DFT results

[HISS] intermetallic CrAu4 (C2/m, monoclinic), +1.5% biaxial strain in the (001) plane: density of states within about 0.4 eV of the Fermi level = 0.240 states/eV per atom, largest spin moment on one atom = 4.224 μB, energy relative to the unstrained cell = 3.655 meV/atom, mean in-plane stress, positive in tension = 2.203 GPa; vs experimental value: unstrained CrAu4 (Au4X structure, I4/m): ordered moment 3.2 μB (for Cr, literature magnetic measurement)
[GFN1-xTB (tight binding)] GaAl2P3 (gallium aluminum phosphide) (Imm2, orthorhombic): shear modulus (Hill average) = 37.85 GPa, Young's modulus (Hill average) = 95.65 GPa, Poisson's ratio (Hill average) = 0.264, Vickers hardness (empirical estimate) = 5.716 GPa, longitudinal speed of sound in a polycrystal = 6.538 km/s, transverse speed of sound in a polycrystal = 3.705 km/s
[r²SCAN] Cs3F2Cl (P-3m1): electron effective mass = 0.43 electron masses
[PET-OMat-S+D3(BJ) (machine-learned potential)] wurtzite AlN (P63mc, hexagonal), +0.75% shear strain between [0001] and [1-100]: energy relative to the unstrained cell = 0.200 meV/atom, shear stress = 0.826 GPa
[r²SCAN] Ba2V3O9 (barium vanadium oxide) (P21, monoclinic), +0.75% uniaxial strain along [001]: calculated band gap = 0.77 eV
[r²SCAN] CdO2 (cadmium oxide) (Pa-3, cubic), on the lattice of ZnO2: mean distance to the nearest neighbour = 1.649 Å, mean distance from the Cd site to its 6 nearest neighbours = 2.108 Å
[PBEsol] pyrite-type SiO2, at 6 GPa: volume = 7.2 Å³ per atom; vs experimental value: SiO2 (P3221) at ambient pressure: volume 12.54 Å³/atom (diffraction)
[HISS] Ti2Se (titanium selenide) (P63/mmc, hexagonal): lowest optical phonon at the zone centre (negative if imaginary) = 110.0 cm⁻¹
[rev-vdW-DF2] TiNbSi4 (titanium niobium silicide) (F222, orthorhombic): formation energy = -0.50 eV per atom
[GW (G0W0 from r2SCAN)] Ga2BAs2Sb (Imm2, orthorhombic): calculated smallest direct gap = 1.953 eV
[PET-OMat-S (machine-learned potential)] MgLu2C2 (magnesium lutetium carbide) (P-3m1, trigonal): lowest optical phonon at the zone centre (negative if imaginary) = 135.0 cm⁻¹
[r2SCAN+rVV10] Rh4NiAu (P4/mmm): volume = 13.7 Å³ per atom
[SevenNet-0 (machine-learned potential)] Sc3C (scandium carbide) (R-3c, rhombohedral): elastic constant C44 = 27.63 GPa, Poisson's ratio (Hill average) = 0.355, longitudinal speed of sound in a polycrystal = 5.909 km/s, transverse speed of sound in a polycrystal = 2.800 km/s, elastic Debye temperature = 346.8 K
[r²SCAN] Y6AlGaSe4 (yttrium aluminum gallium selenide) (C2/m, monoclinic), +0.5% biaxial strain in the (001) plane: calculated band gap = 0.00 eV
[r²SCAN] AuPdSb (P213): density = 11.30 g/cm³, mean distance to the nearest neighbour = 2.669 Å, lattice constant a = 6.299 Å, mean distance from the Pd site to its 4 nearest neighbours = 2.718 Å
[LDA] AlGa2BN4 (P-42m, tetragonal), +1.5% biaxial strain in the (001) plane: calculated smallest direct gap = 2.880 eV
[PBEsol] RbHS (R3m), at 3 GPa: static dielectric constant = 5.8
[N12] ScCuS2 (scandium copper sulfide) (R-3m, rhombohedral): calculated smallest direct gap = 1.917 eV; vs experimental value: ScCuS2 (P3m1): smallest direct gap 2.3 eV (optical absorption)
[LDA] AuNbF6 (gold niobium fluoride) (Fm-3m, cubic) (remark: doubtful): electron effective mass = 4.15 electron masses
[BEEF-vdW] intermetallic PdNiIn2 (Fm-3m, cubic): density of states within about 0.2 eV of the Fermi level = 0.426 states/eV per atom, mean Fermi velocity = 8.389 10⁵ m/s, shear modulus (Hill average) = 28.50 GPa, Young's modulus (Hill average) = 78.24 GPa, elastic constant C11 = 121.6 GPa, elastic constant C12 = 92.92 GPa
[r²SCAN] LaIr2B2 (lanthanum iridium boride) (Fddd, orthorhombic): volume = 15.3 Å³ per atom
[PBEsol] KNaTl2I4 (potassium sodium thallium iodide) (P2/m, monoclinic), +3% uniaxial strain along [100] (remark: without LO-TO splitting): highest zone-center phonon = 125 cm⁻¹
[r²SCAN] MgK2RbCsAs2 (R3m, rhombohedral): hole mass (harmonic mean over directions) = 1.726 m_e
[PET-OMat-S+D3(BJ) (machine-learned potential)] 4H-SnS2 (P63mc): volume = 22.7 Å³ per atom
[PBEsol] ordered In0.25Ga0.75P (P3m1, trigonal) (remark: without LO-TO splitting): highest zone-center phonon = 377 cm⁻¹
[PBEsol] ScPt2Cu (I4/mmm): volume = 14.9 Å³ per atom
[r²SCAN] ThCr2Si2-type Co2LaP2, at 6 GPa: change in volume = -4.578 %
[PET-OMat-S (machine-learned potential)] EuC2 (europium carbide) (I4/mmm, tetragonal), +3% biaxial strain in the (001) plane, other dimensions held: lowest optical phonon at the zone centre (negative if imaginary) = 191.3 cm⁻¹
[MS2] LiSr2NSe (P4/mmm): electron effective mass = 0.24 electron masses
[HSE06] Tl2SnZn2Te4 (thallium tin zinc telluride) (C2/m, monoclinic): mean distance from the Tl site to its 14 nearest neighbours = 3.924 Å
[PBEsol] KNa2TlBr3Cl (Pm): volume = 29.4 Å³ per atom
[HSE06] Ba2AgAs (R-3m), on the lattice of Ba2AgP: calculated band gap = 1.03 eV